{"compound": "Al8Fe4Hf", "space_group": "No. 139", "system": "Mn substituting for Fe, 25% Mn doping", "method": "DFT-r2SCAN", "lattice constant a [Å]": 8.591, "lattice constant c [Å]": 4.982, "mean distance from the doped site to its 10 nearest neighbours [Å]": 2.544, "change in volume per atom [%]": 1.326}
{"compound": "ZrHf3O", "space_group": "No. 1", "method": "GAM", "density of states within about 0.4 eV of the Fermi level [states/eV per atom]": 0.622}
{"compound": "RhZnMgO4", "space_group": "No. 74", "method": "PBEsol+DMFT", "largest lasting moment of a d shell in the paramagnet [μB]": 0.744, "largest instantaneous moment of a d shell [μB]": 1.390}
{"compound": "PbTe2", "space_group": "Pa-3", "system": "(001) surface, 15.3 Å film", "method": "WC", "remark": "doubtful: it includes the strain energy of another functional's geometry", "surface energy [J/m2]": 0.22}
{"compound": "Sc2S3", "space_group": "No. 15", "system": "neutral interstitial O atom, 30-atom supercell, Sc-rich conditions", "method": "mBEEF", "remark": "doubtful: it includes the strain energy of another functional's geometry", "defect formation energy [eV]": -0.93}
{"compound": "FeAcSrO4", "space_group": "No. 107", "system": "neutral Fe vacancy, 35-atom simulation cell", "method": "HSE12", "net spin moment of the cell [μB]": 17, "largest spin moment on one atom [μB]": 3.662}
{"compound": "Cr5BSi3", "space_group": "No. 193", "system": "Ti substituting for Cr (8-fold site), 1 of 20 replaced", "method": "BEEF-vdW", "remark": "doubtful", "net spin moment of the cell [μB]": 9.831}
{"compound": "LuLa3O6", "space_group": "No. 6", "system": "N substituting for O (site 1 of 6), 1 of 18 replaced", "method": "RS-DDH", "computed widest gap near the Fermi level [eV]": 2.880, "computed gap between filled and empty levels [eV]": 2.880, "net spin moment of the cell [μB]": 1, "largest spin moment on one atom [μB]": 0.733}
{"compound": "FePTe", "space_group": "No. 14", "system": "(001) surface plane, 8.2 Å thin film", "method": "DFT (LDA)", "work function [eV]": 4.93}
{"compound": "HfGeSiN4", "space_group": "No. 24", "system": "Al substituting for Si, 1 of 4 replaced", "method": "DFT-r2SCAN", "substitution energy [eV]": 1.59}
{"compound": "ZrCo2Al", "space_group": "Fm-3m", "system": "(110) surface, 4.2 Å film", "method": "DFT-HSE06", "remark": "doubtful", "work function [eV]": 3.74}
{"compound": "Co2CuAl3", "space_group": "P4/mmm", "system": "(101) surface, 13.4 Å film", "method": "DFT (LDA)", "remark": "doubtful: it includes the strain energy of another functional's geometry", "surface energy [J/m2]": 2.84}
{"compound": "LaCaAsSe", "space_group": "No. 160", "system": "(11-20) surface plane, 12.8 Å thin film", "method": "DFT-r2SCAN", "electron affinity [eV]": 2.94}
{"compound": "MnInAl2Zn2S8", "space_group": "No. 12", "method": "DFT-HSE06", "largest spin moment on one atom [μB]": 4.009}
{"compound": "Ta8Ti", "space_group": "No. 139", "method": "DFT-r2SCAN", "volume [Å³/atom]": 17.9}
{"compound": "Mg2ZnS2Se", "space_group": "Cmc21", "system": "(100) surface, 6.0 Å film", "method": "HISS", "ionization energy [eV]": 6.70}
{"compound": "VZr6Sb2", "space_group": "No. 157", "system": "neutral Zr vacancy (11-fold site), 27-atom simulation cell", "method": "DFT-r2SCAN", "remark": "doubtful: the average over energy may be far from the value at the Fermi level itself, and can even change the other way", "density of states within about 0.4 eV of the Fermi level [states/eV per atom]": 0.870}
{"compound": "ordered In0.25Al0.75P", "space_group": "No. 8", "system": "(010) surface plane, 9.8 Å thin film", "method": "DFT-r2SCAN", "computed band gap [eV]": 2.07}
{"compound": "Zn2Pt3Ti2", "space_group": "No. 166", "system": "(0001) surface plane, 13.2 Å thin film", "method": "OFR2", "remark": "doubtful: it includes the strain energy of another functional's geometry", "surface energy [J/m2]": 0.98}
{"compound": "ordered GeS0.25Te0.75", "space_group": "No. 8", "system": "I substituting for Te (site 1 of 4), 1 of 12 replaced", "method": "DFT-PBEsol", "computed gap between filled and empty levels [eV]": 0.000}
{"compound": "Pd5Sr2P2", "space_group": "No. 123", "method": "r2SCAN+D3(BJ)-ATM", "density of states within about 0.4 eV of the Fermi level [states/eV per atom]": 0.339}
{"compound": "MnFe3", "space_group": "I4/mmm", "system": "(100) surface, 6.9 Å film", "method": "DFT-PBEsol", "remark": "doubtful", "surface energy [J/m2]": 3.59}
{"compound": "Au2CaSiS4", "space_group": "No. 23", "method": "SCAN+rVV10", "onset of strong absorption (10 per μm) [eV]": 2.962, "reflectance at 589 nm [%]": 22.65, "refractive index at 589 nm": 2.816, "extinction coefficient at 589 nm": 0.021, "refractive index at 193 nm": 2.155, "extinction coefficient at 193 nm": 1.601}
{"compound": "Mo2NbTiN4", "space_group": "No. 187", "method": "MACE-MPA-0 (machine-learned potential)", "lowest optical phonon at the zone centre (negative if imaginary) [cm⁻¹]": 84.05}
{"compound": "BiSbGe2O7", "space_group": "C2", "method": "SG4", "mean electron mass [m_e]": 0.49}
{"compound": "MnHf3N", "space_group": "No. 63", "method": "r2SCAN+rVV10", "energy of formation [eV/atom]": -0.82}
{"compound": "CdCN2", "space_group": "No. 122", "system": "(110) surface plane, 13.8 Å thin film", "method": "DFT (LDA)", "electron affinity [eV]": 4.20}
{"compound": "Co2Ge3O8", "space_group": "No. 12", "method": "r2SCAN+rVV10", "remark": "doubtful", "mean electron mass [m_e]": 1.51}
{"compound": "InNaSi2O6 clinopyroxene", "method": "SevenNet-0+D3(BJ) (machine-learned potential)", "volume [Å³/atom]": 11.8, "measured": "volume 11.59 Å³/atom (diffraction)"}
{"compound": "AuGeAs2", "space_group": "No. 122", "method": "MS-B86bl", "density of states within about 0.4 eV of the Fermi level [states/eV per atom]": 0.406}
{"compound": "WTa", "space_group": "No. 2", "method": "DFT-r2SCAN", "lattice constant a [Å]": 5.364, "lattice constant b [Å]": 5.594, "lattice constant c [Å]": 9.511}
{"compound": "InAl5P2Sb4", "space_group": "P1", "method": "DFT-HSE06", "computed widest gap near the Fermi level [eV]": 1.024, "computed gap between filled and empty levels [eV]": 1.024}